Benchmark for C3H7Br2NO2Pb (P21/c)

Volume: calculated: r2SCAN+rVV10 12.54 Å³/atom | measured: 12.67 Å³/atom (82 K, diffraction)